[LDA] YNi3Cu9 in P-1, Pt substituting for Cu (next to 10 Cu, 3 Ni and 1 Y), 1 in 18: density of states within about 0.4 eV of the Fermi level = 0.538 states/eV per atom
[r2SCAN+rVV10] Zr6CoSi2 in P31m: density of states within about 0.4 eV of the Fermi level = 0.987 states/eV per atom
[r2SCAN] trigonal Nb5WC3N3 in #156, neutral missing carbon atom (v_C) (site 1 of 3), cell size N_atoms = 48: density of states within about 0.4 eV of the Fermi level = 0.329 states/eV per atom
[r2SCAN+rVV10] rhombohedral CoPt3Al4 in #146: formation energy = -0.9 eV per atom
[r2SCAN+rVV10] hexagonal Nb12AlSi5C6 in #189: theoretical band gap = 0.0 eV
[PBEsol] monoclinic PtPd3P in #12: elastic Debye temperature = 309.3 K
[PBEsol] tetragonal Hf5MnFe4 (101) in #123, film thickness 12.2 Å: work function = 3.9 eV
[PBEsol] rhombohedral Ti3Hf2C2N3 in #166, neutral hydrogen at an interstitial site (H_i), cell size N_atoms = 40: density of states within about 0.4 eV of the Fermi level = 0.310 states/eV per atom
[PBEsol] tetragonal Rh4InSn6 in #121: volume = 21 Å³ per atom
[PBEsol] Ba2NdCu2NbO8 in P4/mmm: density of states within about 0.4 eV of the Fermi level = 0.488 states/eV per atom, spin polarisation near the Fermi level = 73.92 %, largest spin moment on one atom = 2.705 μB; vs observed: Ba2NdCu2NbO8 (phase not stated): ordered moment 0.74 μB (powder, for Nd, along c, saturation moment, neutron diffraction)
[TASK] monoclinic CuSeO4 in #15: largest spin moment on one atom = 0.674 μB; vs observed: CuSeO4 (Pnma): ordered moment 0.9 μB (for Cu, give or take 0.1, at 7.2 K, by neutron diffraction, on a powder)
[SCAN+rVV10] cubic Tl2VF6 in #225 (remark: doubtful: it includes the strain energy of another functional's geometry): formation energy = -2.6 eV per atom
[BEEF-vdW] tetragonal VNbO4 (001) in #88, film thickness 12.6 Å: work function = 5.0 eV
[MACE-MPA-0 (machine-learned potential)] Cs2Rh2NiS4 in Fmmm (remark: doubtful: it relaxed to a cell whose proportions differ from the given one's by over 8%): volume = 28 Å³ per atom
[r2SCAN+D3(BJ)-ATM] monoclinic BiNbO4 (010) in #15, film thickness 11.2 Å: ionization energy = 7.6 eV
[r2SCAN] cubic Cr3Ir in #223, indium substituting for iridium (In_Ir), 1/8 substitution: substitution energy = 1.9 eV
[optPBE-vdW] rhombohedral MgCoO3 in #148 (remark: doubtful: it includes the strain energy of another functional's geometry): formation energy = -1.9 eV per atom
[r2SCAN+SOC] tetragonal Ni6SnTe2 (100) in #107, film thickness 5.6 Å (remark: doubtful: it includes the strain energy of another functional's geometry): surface energy = 1.2 J/m²
[HSE06] orthorhombic Sr2SnO4 (110) in #64, film thickness 5.2 Å: mean distance to the nearest neighbour = 2.112 Å, distance between the film's outermost nuclei = 4.587 Å, shortest distance between two atoms = 1.967 Å
[MACE-MPA-0 (machine-learned potential)] orthorhombic Zn3Hg2Se2Te3 in #44: shear modulus (Hill average) = 17.35 GPa, Young's modulus (Hill average) = 45.74 GPa, highest zone-centre vibration of the computed cell = 186.7 cm⁻¹, energy of mixing from Zn5Se2Te3 and Hg5Se2Te3 in the Imm2 structure = 13.04 meV/atom, Poisson's ratio (Hill average) = 0.318, longitudinal speed of sound in a polycrystal = 3.205 km/s
[PET-OMAD-S (machine-learned potential)] orthorhombic ZnO (001) in #62, film thickness 13.0 Å: surface energy = 0.6 J/m²
[r2SCAN+SOC] tetragonal InAl2NP2 (100) in #119, film thickness 7.5 Å: surface energy = 0.8 J/m²
[r2SCAN] Mg6Ir2Rh in P-3m1, (10-10) surface, 7.8 Å film: theoretical band gap = 0.0 eV
[PBEsol+SOC] CuN3C3H4Cl in P-1: theoretical widest gap near the Fermi level = 2.267 eV, theoretical gap between filled and empty levels = 2.267 eV
[SG4] monoclinic Ir14PtAl3 in #6, two solute atoms near each other: density of states within about 0.4 eV of the Fermi level = 0.871 states/eV per atom
[r2SCAN+SOC] tetragonal Ir5Rh4 (100) in #139, film thickness 8.1 Å (remark: doubtful): density of states within about 0.2 eV of the Fermi level = 1.286 states/eV per atom
[HSE06] monoclinic Ca3Zn2Si4 (010) in #12, film thickness 4.1 Å: density of states within about 0.2 eV of the Fermi level = 0.491 states/eV per atom
[MS-B86bl] KCd2Zn2As3 in R-3m, P substituting for As (4-fold site), 1 in 12 (remark: doubtful: it includes the strain energy of another functional's geometry): substitution energy = 0.1 eV
[PBEsol] monoclinic Sr3NiAg (110) in #12, film thickness 12.0 Å: work function = 2.6 eV
[optPBE-vdW] monoclinic Ba2GeNAs (010) in #11, film thickness 8.4 Å: ionization energy = 3.2 eV
[HSE06] tetragonal ordered Zr0.75Ti0.25Rh (110) in #123, film thickness 4.4 Å (remark: doubtful): density of states within about 0.2 eV of the Fermi level = 0.631 states/eV per atom
[rVV10] rhombohedral MnC2O6 in #148, 2D form, N = 4 layers: largest spin moment on one atom = 2.567 μB